Computed values

Compound; Symmetry; Case; experiment; Theory; Remark; Result
AlNiCu; I4mm; -; -; MACE-MPA-0 (machine-learned potential); -; "C44 101.8 GPa; ν_H 0.381"
C15 Au2Pb; -; +3.6% biaxial strain in the (110) plane; -; PBEsol; -; lowest ω_opt(Γ) (< 0 if imaginary) -27.93 cm^-1
B20 manganese monosilicide; -; +0.8% uniaxial strain along [111]; unstrained MnSi (cubic B20, P213): ordered moment 0.4 μB (for Mn, 0 K); LDA; -; "average DOS within approximately ±0.2 eV of the Fermi level 0.664 states/eV per atom; near-E_F spin polarization -41.67 %; max. atomic spin moment m_s 1.078 μB"
AgVO3 (silver metavanadate); Fd-3m; -; -; PET-MAD-S 1.6+D3(BJ) (machine-learned potential); -; "shear modulus (VRH average) 35.89 GPa; VRH Young's modulus 99.87 GPa; C11 182.5 GPa; C12 138.4 GPa; C44 49.75 GPa; ν_H 0.391"
InBi; P63/mmc; -; -; PBEsol; -; "average DOS within approximately ±0.2 eV of the Fermi level 0.586 states/eV per atom; mean magnitude of the group velocity on the Fermi surface 8.538 10⁵ m/s; E − E(P4/nmm) 83.59 meV/atom"
cuprite (copper(I) oxide); -; -; volume 12.96 Å³/atom (diffraction); PBEsol; -; atomic volume 12.8 A^3/atom
Pb3Sn2Se2Te3; I4mm; at 4 GPa; -; PET-OMat-S (machine-learned potential); -; atomic volume 29.9 A^3/atom
NbCrCN; P3m1; -; -; MACE-MPA-0 (machine-learned potential); -; K_0 268 GPa
Sc4CN3; Pm-3m; -; -; PBEsol; -; K_0 199 GPa
CdZnCl4; -; sheet; -; LDA+U; -; VBM depth below vacuum 7.86 eV
gamma-molybdenum monocarbide; P-6m2; -1% uniaxial strain along [0001]; -; PBE; -; "average DOS within approximately ±0.2 eV of the Fermi level 0.216 states/eV per atom; mean magnitude of the group velocity on the Fermi surface 5.623 10⁵ m/s; energy relative to the unstrained structure 2.700 meV/atom; uniaxial stress (tension positive) -8.029 GPa"
TiTaNb2N4; P3m1; +3% biaxial strain in the (0001) plane; -; PET-MAD-S 1.6 (machine-learned potential); -; "energy relative to the unstrained structure 34.85 meV/atom; mean in-plane stress σ_∥ (positive = tensile) 17.27 GPa"
rutile molybdenum dioxide; P42/mnm; at 5 GPa, started as rutile; -; PBE; -; magnetic moment 0.66 μB/atom
1T-ZrSe2; P-3m1; -; band gap 1.12 eV (single crystal, optical absorption); PBE+D3(BJ); -; theoretical energy gap 0.00 eV
SnSi2; Fm-3m; -; -; PBEsol; -; "average DOS within approximately ±0.2 eV of the Fermi level 0.606 states/eV per atom; mean magnitude of the group velocity on the Fermi surface 10.36 10⁵ m/s"
SrCaRu2O6; I-42m; at 12 GPa; -; PBEsol; -; atomic volume 10.9 A^3/atom
Mo2S2SeTe; P3m1; +2.4% biaxial strain in the (0001) plane, other dimensions held; -; PBE+D3(BJ); -; "avg. NN distance r_NN 2.516 angstrom; shortest Te nearest-neighbour distance 2.701 angstrom; longest Te–X distance (X = first-shell neighbor) 2.701 angstrom"
ordered CaSe0.5Te0.5; R-3m; -1% biaxial strain in the (10-10) plane; -; HSE06@PBE; -; theoretical direct gap E_g,dir 3.361 eV
ZrO2; Pca21; +1% biaxial strain in the (100) plane; -; PBE; -; "longest O–X distance (X = first-shell neighbor) 2.308 angstrom; ε_zz (z normal to the (100) plane) -0.673 %"
Lu2CoRu5B4; Cmmm; -1% biaxial strain in the (010) plane; -; PBEsol; -; "longest Co–X distance (X = first-shell neighbor) 2.087 angstrom; ε_zz (z normal to the (010) plane) 0.949 %"
Co3GaN; Pm-3m; -; -; LDA; -; "average DOS within approximately ±0.2 eV of the Fermi level 0.899 states/eV per atom; near-E_F spin polarization -8.65 %; max. atomic spin moment m_s 0.592 μB"
PbSi5C3Ge3; P3m1; +1.5% uniaxial strain along [1-100]; -; MACE-MPA-0 (machine-learned potential); -; atomic volume 17.2 A^3/atom
GeSiO4; P21212; -; -; GW (G0W0@PBE); -; theoretical energy gap 5.74 eV
Hf2Ti2C3N; R3m; -; -; PET-MAD-S 1.6 (machine-learned potential); -; "shear modulus (VRH average) 176.9 GPa; VRH Young's modulus 422.0 GPa; C11 465.4 GPa; C12 114.8 GPa; C13 116.5 GPa; C33 434.9 GPa"
ordered Si0.5Ge2.5N4; Pm; +1.5% uniaxial strain along [001], other dimensions held; -; mBJ; -; theoretical direct gap E_g,dir 3.768 eV
Na2Si2O5 (sodium disilicate); Ccc2; -0.5% biaxial strain in the (001) plane; -; r2SCAN; -; "longest O–X distance (X = first-shell neighbor) 1.647 angstrom; ε_zz (z normal to the (001) plane) 0.332 %"
β-quartz germania; P6222; -; GeO2 (rutile, P42/mnm): band gap 4.68 eV (10 K, optical absorption); PBE+D3; -; theoretical direct gap E_g,dir 2.932 eV
CsCl-type TlBr; Pm-3m; -; volume 31.52 Å³/atom (diffraction); optB88-vdW; -; atomic volume 32.2 A^3/atom
Ta2PbSiGe4; P-42m; -2% biaxial strain in the (001) plane; -; PBE; -; atomic volume 26.4 A^3/atom
GaSb (gallium antimonide); Pa-3; -; GaSb (F-43m): formation enthalpy -41.8 kJ/mol (298 K); PBE; doubtful: it includes the strain energy of another functional's geometry; enthalpy of formation -0.06 eV per atom
BaSrTi2O6 (BST50); Fm-3m; -; -; PBEsol; -; atomic volume 12.2 A^3/atom
IrWO4; Cmmm; at 5 GPa; -; MACE-MPA-0 (machine-learned potential); doubtful: it relaxed to a cell whose proportions differ from the given one's by over 8%; atomic volume 11.4 A^3/atom